Simulation summary

B(C(F)F)Cl2 (T = 100 °C) by PySCF (B3LYP, small basis) -> transition state energy ETS on the oxide surface 0.23 eV, energy change for the reaction on oxide -0.53 eV, base-10 logarithm of the selectivity for oxide -3.16
Dy3Cu4Ge4 in Immm by r2SCAN -> cell volume per atom 17.3 Å^3/atom [expt.: volume 17.48 Å³/atom (diffraction)]
tetragonal BPSe4 in I-4 by G0W0@r²SCAN -> G0W0-corrected r2SCAN minimum direct band gap 2.85 eV, Eg,dir − Eg (G0W0 on r2SCAN) 0.59 eV
rhombohedral MgCu4As2 in R-3m by r2SCAN -> cell volume per atom 14.8 Å^3/atom
CuScO2 containing 10^20.7 Mg atoms/cm³, grown at 1100 °C, anion richness 0.7 (0 = anion-poor, 1 = anion-rich) and copper share 1 by HSE06 defect energies in mass-action equilibrium -> supersaturation expressed as a chemical potential difference 0.251 eV
crystal of BAs with beryllium doping of 10^19.6 per cm³, thermally annealed at 700 °C following 850 °C growth at anion share 0.5 under hydrogen at 10^−1 bar by our DFT code (r²SCAN) (remark: in holes, at the solubility limit) -> log10 doping limit (cm⁻³) 19.41
tetragonal BaSc2Cu3 in I4/mmm by r2SCAN -> mass per unit volume 4.50 g/cm3, energy relative to competing phases 170 meV per atom, energy of cohesion 3.67 eV/atom, density of states at the Fermi level 0.90 per eV per atom
HgV2O6 in C2/m, (201) surface by band alignment in G0W0 (on r²SCAN's bands) -> IP (G0W0) 8.31 eV, G0W0 electron affinity of the most stable surface 4.92 eV
orthorhombic GdPd2Cu3 in Imm2 by r2SCAN -> mass per unit volume 9.83 g/cm3, energy relative to competing phases 47 meV per atom, energy of cohesion 4.38 eV/atom, density of states at the Fermi level 0.26 per eV per atom
(10-1)-oriented monoclinic ThC2 surface by r²SCAN+rVV10 -> E_vac − EF 2.32 eV [expt.: ThC2 (C2/c): work function 3.5 eV (thermionic)]
hexagonal Tb2Al3C3H2 in P63/mmc by r2SCAN (remark: 4f moments left out) -> magnetic moment 0.00 μB/atom
rhombohedral BaSiO3 in R-3m by r2SCAN -> magnetic moment 0.00 μB/atom
solid solution of 17 mol% CuInS2 in CuInSe2, Na-doped at a level of 10^15 cm⁻³, after growth at 350 °C with anion share 1 and Cu share 0.75 by HSE (33% exact exchange) defect energies with mass action -> log10 of the hole concentration in cm⁻³ 17.61, base-10 logarithm of the compensating charge per cubic centimeter 12.84, supersaturation expressed as a chemical potential difference -0.183 eV
CsCaZrF7 in Cmcm, ion: Mn2+ by a hybrid's calculation of manganese's light (HSE06 ΔSCF on r²SCAN+U's structure, scaled to measurement) -> emission energy Eem of Mn²⁺ 2.37 eV
(001)-oriented tetragonal K2Ru3Rh3P5 surface in I-4m2 by r²SCAN+rVV10 -> surface energy 0.57 J/m^2
orthorhombic VRhSb in Pnma by r2SCAN -> mass per unit volume 8.82 g/cm3, energy of cohesion 4.60 eV/atom
hexagonal TaS2 in P63mc by rev-vdW-DF2 -> sliding energy barrier 1.49 meV/Å², sliding barrier ΔE_slide (larger value if there are two inequivalent gaps) 1.49 meV/Å²
(001)-oriented orthorhombic Ba2CuAu surface in Amm2 by PBE -> surface energy 0.26 J/m^2
tetragonal Rb2PtI4 in P4/mmm by HSE06 -> calculated minimum vertical gap between the valence and conduction bands 2.37 eV
orthorhombic NdMgNiSb2 in Pmm2 by r2SCAN (remark: 4f moments left out) -> magnetic moment 0.00 μB/atom
GdSBr in Pmmn by r2SCAN -> r2SCAN saturation magnetization μ_0M_s 0.00 T
tetragonal BaPtHg in P4/nmm by r2SCAN -> mass per unit volume 10.65 g/cm3, energy of cohesion 3.36 eV/atom, density of states at the Fermi level 0.162 per eV per atom
orthorhombic Gd2Pt in Pnma by r2SCAN -> maximum on-site magnetic moment 7.19 μB, Js 2.30 T, absolute value of the spin polarization at EF 15 %, energy gain of the FM state over the most stable alternative spin configuration 5 meV per magnetic atom
hexagonal AuTaS2 in P-6m2 by PBE -> mass per unit volume 9.76 g/cm3, energy relative to competing phases 12 meV per atom, energy of cohesion 5.11 eV/atom, density of states at the Fermi level 0.14 per eV per atom